Calculated properties

InAl4P5 [R3m], -3% uniaxial strain along [0001] | SCAN | calculated band gap E_g: 1.45 eV
tungsten disulfide (WS2) [Fd-3m, cubic], in the SnS2 lattice | HSE06 | calculated band gap E_g: 0.00 eV [experiment: unstrained WS2 (P63/mmc): band gap = 1.35 eV (indirect, bulk)]
wurtzite Si0.5Ge0.5 [P63mc, hexagonal], +2.4% uniaxial strain parallel to [11-20] | WC | calculated band gap E_g: 0.00 eV [experiment: Si0.5Ge0.5 (alloy, amorphous): optical gap = 1.45 eV (film, hydrogenated a-Si,Ge:H, about 50 at.% Ge, glow discharge, Tauc plot)]
cubic palladium diselenide | HSE06 | calculated band gap E_g: 0.00 eV [experiment: PdSe2 (distorted pyrite-type orthorhombic, Pbca): band gap = 0.4 eV]
AgI [Fm-3m] | PBE+rVV10L | calculated band gap E_g: 0.60 eV [experiment: AgI (cubic): band gap = 2.8 eV]
6H-SiC [P63mc], started as P63mc (form 2) | PBE+D3(BJ) | calculated band gap E_g: 2.01 eV [experiment: band gap = 2.86 eV (6H, 300 K)]
CdClMgP [Pmm2, orthorhombic] | HSE06 | calculated band gap E_g: 2.29 eV
Hg3Se2Te [P-3m1, trigonal] | SCAN | calculated band gap E_g: 0.00 eV
Co3Fe2Ni [Cm, monoclinic], (100) in-plane biaxial strain of +0.75% | PBE | calculated band gap E_g: 0.00 eV
ordered InP0.6As0.4 [Cm, monoclinic], -0.5% uniaxial strain parallel to [001] | PBE (remark: doubtful: the gap is so narrow that the bands may be crossed or inverted) | calculated band gap E_g: 0.03 eV [experiment: InP0.6As0.4 (alloy, F-43m): band gap = 0.93 eV (film, 4 K, photoluminescence)]
CaCdI4 [C2/m, monoclinic] | LDA | calculated band gap E_g: 2.13 eV
C8PbSi7 [P3m1, trigonal] | HSE06@PBE | calculated band gap E_g: 1.04 eV
K2PdC2 [P-3m1] | PBEsol | calculated band gap E_g: 1.32 eV [experiment: optical gap = 2.55 eV (at the absorption edge's inflection point, at an unstated temperature, by diffuse reflectance, on a powder)]
Al4BN6Sc [P3m1, trigonal], at 1.5 GPa | HSEsol | calculated band gap E_g: 3.54 eV
hcp Mg [P63/mmc], at 2 GPa | RPBE+D3 | calculated band gap E_g: 0.00 eV [experiment: Mg (P63/mmc) at ambient pressure: band gap = 0 eV (a metal, no gap)]
indium oxide (In2O3) [P3121, trigonal], (11-20) in-plane biaxial strain of -0.5% | PBE0@PBE | calculated band gap E_g: 2.19 eV [experiment: unstrained In2O3 (cubic bixbyite, Ia-3): band gap = 2.9 eV (indirect)]
ordered Ge1.5Si1.5N4 [C2, monoclinic], (001) in-plane biaxial strain of -1.5% | HSE06@PBE | calculated band gap E_g: 4.61 eV
NbW7 [Im-3m], on the lattice of NbAg7 | LDA (VWN) | calculated band gap E_g: 0.00 eV
2H-tungsten ditelluride | GW (G₀W₀@PBE) | calculated band gap E_g: 1.10 eV [experiment: WTe2 (1T', 6-layer polytype): band gap = 0.06 eV (quantum spin Hall monolayer on bilayer graphene/6H-SiC, ARPES)]
As7Ga5In2 [R3m, rhombohedral] | PBE | calculated band gap E_g: 0.00 eV
Cu3In3TiV [P4mm, tetragonal] | PBE | calculated band gap E_g: 0.00 eV
double perovskite La2MgO6Ti, +3% uniaxial strain parallel to [100] | HSE06 | calculated band gap E_g: 4.68 eV
ramsdellite manganese dioxide, +3% equibiaxial strain in (001), other strain components zero | PBE | calculated band gap E_g: 0.87 eV [experiment: unstrained MnO2 (β): band gap = 0.26 eV (thermal gap from intrinsic conduction, intrinsic conductivity vs temperature)]
As2TiW [Imm2, orthorhombic], (010) in-plane biaxial strain of -0.5% | PBEsol | calculated band gap E_g: 0.00 eV